{"formula": "trigonal In5O2", "sg": "P-3m1, trigonal", "case": "spin-orbit: if heavy", "xc": "r2SCAN", "logarithmic moment ω_log of the Eliashberg spectral function at the r2SCAN level, after any spin-orbit correction [meV]": 6.4, "r2SCAN London penetration depth λL in the clean limit, including any SOC correction [nm]": 41, "intrinsic coherence length ξ0 (r²SCAN, SOC-corrected where applicable) [nm]": 142, "relative width of the superconducting gap distribution on the Fermi surface in r2SCAN, with any spin-orbit coupling correction [%]": 22, "r2SCAN λ⟨ω²⟩ with spin-orbit correction where applied [meV²]": 121}
{"formula": "monoclinic Pb4Sn2SbAsO13", "sg": "C2, monoclinic", "case": "temperature: 300", "xc": "Boltzmann equation in r²SCAN", "directionally averaged lattice thermal conductivity κL at 300 K from the r2SCAN phonon BTE [W m⁻¹ K⁻¹]": 1.33, "lattice thermal conductivity along the least conductive direction at 300 K (BTE, r2SCAN) [W m⁻¹ K⁻¹]": 1.23, "lattice thermal conductivity anisotropy ratio κ_max/κ_min at 300 K (BTE, r2SCAN)": 1.20, "mean fractional phonon linewidth ⟨Γ/ω⟩ at T = 300 K from r²SCAN [%]": 3.9, "relative coherence contribution to the lattice thermal conductivity at 300 K (r2SCAN) [%]": 48}
{"formula": "MgMn2F6", "sg": "R3", "xc": "r²SCAN+U", "average volume per atom [Å^3/atom]": 13.5}
{"formula": "orthorhombic IrV7O16", "sg": "Cmmm, orthorhombic", "case": "gap: HSE06, wavelength: 365, period: 100, width: 30, height: 250", "xc": "Meep, on r²SCAN+U", "polarization extinction ratio (PER) of the wire grid at 365 nm [dB]": 31.9, "wire grid polarizer transmission (365 nm) [%]": 59}
{"formula": "monoclinic caesium metagermanate", "sg": "C2/m, monoclinic", "xc": "r2SCAN", "average volume per atom [Å^3/atom]": 22.3, "expt.": "Cs2GeO3 (P21/c): volume 22.51 Å³/atom (diffraction)"}
{"formula": "rhombohedral ScZr7Ru", "sg": "R3, rhombohedral", "case": "(21-31) surface plane", "xc": "r2SCAN", "surface energy per unit area [J/m^2]": 1.69}
{"formula": "orthorhombic perovskite samarium scandium oxide", "xc": "r2SCAN", "κ_lat along the a axis at 300 K from the phonon Boltzmann equation in r2SCAN [W m⁻¹ K⁻¹]": 4.52, "component of the lattice thermal conductivity tensor along b at 300 K (DFT-r2SCAN, BTE) [W m⁻¹ K⁻¹]": 4.21, "lattice contribution to the c-axis thermal conductivity at 300 K from Boltzmann transport theory at the r2SCAN level [W m⁻¹ K⁻¹]": 5.00, "phonon MFP at 50% of cumulative κL at 300 K from the Boltzmann transport equation with r2SCAN [nm]": 65.2, "Tr(κL)/3 of the isotopically pure material at 300 K (BTE, r2SCAN functional) [W m⁻¹ K⁻¹]": 4.64, "4-phonon to total scattering rate ratio for heat-carrying modes (phonon BTE, r2SCAN, 300 K) [%]": 11.0}
{"formula": "cubic GdLu3O6", "sg": "Ia-3, cubic", "xc": "r2SCAN", "average volume per atom [Å^3/atom]": 14.3}
{"formula": "cubic MgBe3O4", "sg": "P-43m, cubic", "xc": "r2SCAN", "magnetization M [μB per atom]": 0.00}
{"formula": "Mg2HgTe3", "sg": "I-4m2", "xc": "HSE06", "p-type Fermi surface complexity factor calculated with the HSE06 hybrid functional": 1.2, "minimum effective mass of holes over all directions at the HSE06 level [m_0]": 0.66, "largest principal hole effective mass (HSE06) [m_0]": 0.83, "min[E_VB1(k) − E_VB2(k)] for the top two valence bands near the VBM (HSE06) [eV]": 0.03, "assured HSE06 complexity factor for holes": 1.2, "assured hole DOS mass mdh calculated with the HSE06 hybrid functional [m_0]": 0.78}
{"formula": "tetragonal GeSi2O6", "sg": "P43212, tetragonal", "xc": "r2SCAN", "remark": "without LO-TO splitting", "highest optical phonon frequency at Γ [cm-1]": 1203}
{"formula": "orthorhombic zinc monoarsenide", "case": "temperature: 900, bands: hse06, carriers: holes, doping: 19", "xc": "r²SCAN's bands fitted to HSE06's (with spin-orbit coupling)", "HSE06+SOC band gap of the bands used [eV]": 0.91}
{"formula": "L11 PtCu", "sg": "R-3m, rhombohedral", "xc": "r2SCAN", "calculated density [g/cc]": 15.77, "formation energy with respect to competing phases [meV/atom]": -24, "cohesive energy of the solid [eV/atom]": 4.97, "electronic DOS g(EF) [per eV per atom]": 0.38, "expt.": "PtCu (rhombohedral mineral, R-3m): density 15.63 g/cm³ (calculated from X-ray cell)"}
{"formula": "tetragonal LaCo2B2", "sg": "I4/mmm, tetragonal", "case": "gap: HSE06, wavelength: 365, period: 100, width: 30, height: 150", "xc": "Meep, on r²SCAN", "polarization extinction ratio (PER) of the wire grid at 365 nm [dB]": 28.0, "wire grid polarizer transmission (365 nm) [%]": 65}
{"formula": "Ba3Y4O9", "sg": "R32", "xc": "DD-r²SCANH with spin-orbit coupling", "calculated electronic band gap [eV]": 5.82, "expt.": "Ba3Y4O9 (R3): band gap 5.59 eV (powder, diffuse reflectance)"}
{"formula": "orthorhombic RhGa3", "sg": "Cmcm, orthorhombic", "xc": "r2SCAN", "average volume per atom [Å^3/atom]": 15.6, "expt.": "RhGa3 (Cmc21): volume 15.56 Å³/atom (diffraction)"}